Zn13Eu in Fm-3c
functional: r2SCAN meta-GGA
μ_Eu: 6.89 μ_B

NiSnO3 (nickel(II) stannate) in R3c
functional: r2SCAN+U
number of 3d electrons per nickel atom in filled states: 8.2
occupied Ni 3d band center relative to the valence band maximum: -2.38 eV
number of 5s electrons per tin atom in filled states: 0.6
occupied Sn 5s band center relative to the valence band maximum: -6.75 eV
number of 5p electrons per tin atom in filled states: 0.9
occupied Sn 5p band center relative to the valence band maximum: -4.44 eV

CaLa2RuC4 in C2/m
functional: r2SCAN meta-GGA
DOS at EF: 0.38 per eV per atom

SnSm2S5 in Pbam
functional: r2SCAN meta-GGA
number of 5d electrons per samarium atom in filled states: 1.8
number of 5s electrons per tin atom in filled states: 1.2
occupied Sn 5s band center relative to the valence band maximum: -8.19 eV
number of 5p electrons per tin atom in filled states: 1.9
number of 3p electrons per sulfur atom in filled states: 4.7
occupied S 3p band center relative to the valence band maximum: -2.59 eV

AuPdCa2 in Fm-3m
functional: r2SCAN meta-GGA
absorption cross section per particle volume (C_abs/V) for a small sphere immersed in water, 400 to 700 nm: 33 μm²/μm³
absorption cross section per particle volume (C_abs/V) for a small sphere immersed in water, 700 to 1350 nm: 5.7 μm²/μm³

ZnSrPBr in R-3m
functional: r2SCAN+rVV10 shifted to the HSE06 gap
static refractive index n(0): 2.44
electronic dielectric constant: 5.95
RI at 589 nm: 2.66
Δn (long-wavelength limit): 0.122
589 nm birefringence: 0.222
photon energy hν at the 1 per micron onset of direct absorption: 2.62 eV

MoRb2O2S2 in C2/c
functional: r2SCAN+rVV10
mean Bader charge on rubidium atoms: 0.86 e
mean Bader charge on molybdenum atoms: 2.20 e
mean Bader charge on oxygen atoms: -1.03 e
mean Bader charge on sulfur atoms: -0.93 e

ZnIr4Y2Si3 in P-4m2
functional: r2SCAN meta-GGA
number of 3p electrons per silicon atom in filled states: 2.9
centroid of the occupied Si 3p PDOS (EF = 0): -4.37 eV

NaCrVO5 in C2/c
functional: r2SCAN+U
hole mass parallel to the c-axis: 0.096 m0
mh* (⊥ bc plane): 11 m0
hole effective mass along the b axis: 16 m0

AuCuSr2P2 in P-6m2
functional: r2SCAN meta-GGA
solar absorptivity of the opaque material: 63 %
luminous transmittance of a 10 nm thick film: 26 %
hyperbolic bandwidth: 0.00 eV
absorptive part ε2 of the interband dielectric function averaged from 800 to 2500 nm: 3.3

C2H6OS in P21/c
functional: r2SCAN+rVV10
bulk/shear modulus ratio: 2.01
longitudinal sound velocity: 3.47 km s⁻¹
vt: 1.90 km s⁻¹
average elastic wave velocity vm: 2.12 km s⁻¹
Debye temperature TD: 298 K
minimum lattice thermal conductivity: 0.90 W m⁻¹ K⁻¹

Mg3RhIr2In3 in P-62m
functional: r2SCAN meta-GGA
DOS at EF: 0.37 per eV per atom

CoLaSiN in P4/nmm
functional: r2SCAN meta-GGA
number of 5d electrons per lanthanum atom in filled states: 1.7
centroid of the occupied La 5d PDOS (EF = 0): -3.18 eV
number of 4f electrons per lanthanum atom in filled states: 0.2
centroid of the occupied La 4f PDOS (EF = 0): -2.43 eV
number of 3d electrons per cobalt atom in filled states: 8.0
centroid of the occupied Co 3d PDOS (EF = 0): -1.88 eV

Sr2PbMnO6 in P21/c
functional: r2SCAN+U
main component Vzz of the EFG tensor at Sr: -4.60 ×10²¹ V/m²
ηQ(Sr): 0.55
absolute value of the nuclear quadrupole coupling constant of strontium: 33.9 MHz
position of the highest-frequency peak in the strontium NQR spectrum: 5.51 MHz
main component Vzz of the EFG tensor at Pb: 1.81 ×10²¹ V/m²
ηQ(Pb): 0.32

Al2NiSc3 in P4/mmm
functional: r2SCAN meta-GGA
ħω_p (intraband, unscreened): 3.52 eV
smallest principal Drude plasma energy ħω_p: 2.94 eV
ħω of the lowest plasmon: 14.39 eV
solar absorptivity of the opaque material: 45 %
luminous transmittance of a 10 nm thick film: 23 %
hyperbolic bandwidth: 0.00 eV

Pd2SrAs2 in I4/mmm
functional: r2SCAN meta-GGA
remark: metallic, and in good metals electrons carry most of the heat
electronic thermal conductivity LσT at room temperature (Wiedemann–Franz): 24 W m⁻¹ K⁻¹
bulk/shear modulus ratio: 3.30
longitudinal sound velocity: 3.95 km s⁻¹
vt: 1.84 km s⁻¹
average elastic wave velocity vm: 2.07 km s⁻¹
Debye temperature TD: 223 K
minimum lattice thermal conductivity: 0.56 W m⁻¹ K⁻¹
experiment: Debye temperature = 298 K (ThCr2Si2-type, collapsed tetragonal, single crystal, calorimetric, low-temperature heat capacity)

Ta5Ru6Sn in P2/m
functional: r2SCAN meta-GGA
DOS at EF: 0.54 per eV per atom

C14H14F2N2NiO10S2 in P-1
functional: r2SCAN+rVV10
electron mass in a direction 16° away from the perpendicular to the b–c plane: 2.6 m0
me* at 9° from [011]: 3.7 m0
me* at 17° from [01−1]: 11 m0

C20H15AuN2Sn in C2/c
functional: r2SCAN+rVV10
E(VB) − E(VB−1): 0.00 eV

Ba2Ca2P2O in I4/mmm
functional: r2SCAN+rVV10 shifted to the HSE06 gap
computed blueshift of the absorption onset from the bandgap: 0.02 eV
photon energy hν at the 10 per micron onset of direct absorption: 2.81 eV
absorption coefficient at 589 nm from direct transitions: 5.3 per μm
ideal solar cell efficiency η (thickness L = 0.5 μm, direct absorption): 32.0 %

Ra2CuPoO6 in I4/mmm
functional: r2SCAN shifted to the HSE06 gap
computed blueshift of the absorption onset from the bandgap: 0.00 eV
photon energy hν at the 10 per micron onset of direct absorption: 1.43 eV
absorption coefficient at 589 nm from direct transitions: 35 per μm
ideal solar cell efficiency η (thickness L = 0.5 μm, direct absorption): 27.7 %

Zn4Au3PdCa2 in P-4m2
functional: r2SCAN meta-GGA
ħω_p (intraband, unscreened): 4.82 eV
smallest principal Drude plasma energy ħω_p: 4.58 eV
ħω of the lowest plasmon: 8.59 eV
LSPR quality factor −ε′/ε″ (λ = 633 nm): 1.0
solar absorptivity of the opaque material: 26 %
luminous transmittance of a 10 nm thick film: 34 %

CoY7S5 in Cmcm
functional: HSE06 hybrid DFT
computed bandgap energy: 0.00 eV

Ni3Sr4O9 in P321
functional: r2SCAN+U
mean atoms-in-molecules (AIM) basin volume for Sr: 15.8 Å3
mean atoms-in-molecules (AIM) basin volume for Ni: 8.0 Å3
mean atoms-in-molecules (AIM) basin volume for O: 12.6 Å3